Simulation summary

Sc2Ga2AlN5 (R3m); r2SCAN+rVV10; hole mass (harmonic mean over directions) 0.678 m_e
rocksalt InN (Fm-3m), ε_biax = +1.5% in the (001) plane; PBEsol; density 8.365 g/cm³; mean distance to the nearest neighbour 2.296 Å; shortest distance from In to its first shell of neighbours 2.296 Å; longest distance from In to its first shell of neighbours 2.360 Å; strain normal to the (001) plane -1.259 % [experiment: unstrained InN (wurtzite, P63mc): density = 6.88 g/cm³ (300 K)]
TiNbN2 (P-6m2), at 4 GPa; r2SCAN; lattice constant a 2.939 Å; lattice constant c 5.329 Å; density 7.031 g/cm³; mean distance to the nearest neighbour 2.149 Å; mean distance from the Nb site to its 6 nearest neighbours 2.175 Å
Co3Pt2Ni3 (P-4m2), ε_biax = +2% in the (001) plane; PBEsol; magnetic moment 1.0 μB/atom
Sr2ZrRuO6 (I4/m), at 1.5 GPa; r2SCAN; volume 13 Å³/atom
NiCu2Zn (P4/mmm); CHGNet 0.3.0 (machine-learned potential); volume 12 Å³/atom [experiment: volume = 12.01 Å³/atom (diffraction)]
Ba4ScSbTa2O12 (P4/mmm), +2% uniaxial strain along [110], other dimensions held; SevenNet-0 (machine-learned potential); energy relative to the unstrained cell 4.223 meV/atom; uniaxial stress, positive in tension 4.388 GPa
ordered Pt2Ge0.25Si0.75 (P2/m); PBE; density of states within about 0.4 eV of the Fermi level 0.273 states/eV per atom
RuCoSnAl (P4mm); MACE-MPA-0 (machine-learned potential); elastic constant C44 81.56 GPa; Poisson's ratio (Hill average) 0.298; longitudinal speed of sound in a polycrystal 5.637 km/s; transverse speed of sound in a polycrystal 3.025 km/s; elastic Debye temperature 414.0 K
defect chalcopyrite HgGa2Se4; HSE06@PBE; calculated band gap 1.8 eV [experiment: band gap = 1.95 eV]
TaMo3S6Se2 (Imm2), +2% uniaxial strain along [100], other dimensions held; AM05 (remark: doubtful); density of states within about 0.4 eV of the Fermi level 0.231 states/eV per atom
HfNbCr2Mo4 (P4/mmm); r2SCAN; volume 15 Å³/atom